First-principles data

## Gd₂H₄Te (R3̄m, No. 166)
r²SCAN results
mean atomic volume: 14.3 Å3/atom

## AlPt₂Sc₂ (C2/c, No. 15)
r²SCAN results
mean atomic volume: 18.3 Å3/atom

## ThCu₂K₂Se₄ (C2/m, No. 12)
r2SCAN+rVV10 results
mean atomic volume: 25.3 Å3/atom

## Ag3ZnGa12 (P4/mmm)
r²SCAN results
mean atomic volume: 17.4 Å3/atom

## La4Ru2Ag (Cc)
r²SCAN results
mean atomic volume: 27.5 Å3/atom

## NiNdSi₂ (Cmcm, No. 63)
r²SCAN results
mean atomic volume: 17.2 Å3/atom

## Al₉Ir₃Y₂ (C2/c, No. 15)
r²SCAN results
mean atomic volume: 16.6 Å3/atom

## La5RhSi2 (Pnma)
r²SCAN results
mean atomic volume: 28.9 Å3/atom

## TiCu₂Tl₂S₄ (P4₂/mcm, No. 132)
r²SCAN results
mean atomic volume: 22.2 Å3/atom

## K₂CoWO₁₀P₂ (P4₁2₁2, No. 92)
r2SCAN+U results
mean atomic volume: 14.3 Å3/atom

## Au₂Pd₄Hf (P1, No. 1)
r²SCAN results
mean atomic volume: 16.2 Å3/atom

## PtCa₃P₂ (Pnma, No. 62)
r²SCAN results
mean atomic volume: 22.7 Å3/atom

## C₁₄H₁₄B₂N₂O₁₂Pt (P1̄, No. 2)
r2SCAN+rVV10 results
mean atomic volume: 9.4 Å3/atom
experimental value: volume = 10.03 Å³/atom (173 K, diffraction)

## UInLiSe₃ (P2₁/m, No. 11)
r2SCAN+rVV10 results
mean atomic volume: 27.5 Å3/atom

## Tl2PbCu2Br6 (C2/m)
r2SCAN+rVV10 results
mean atomic volume: 31.7 Å3/atom

## AgBi3O6 (Cmc21)
r²SCAN results
mean atomic volume: 14.9 Å3/atom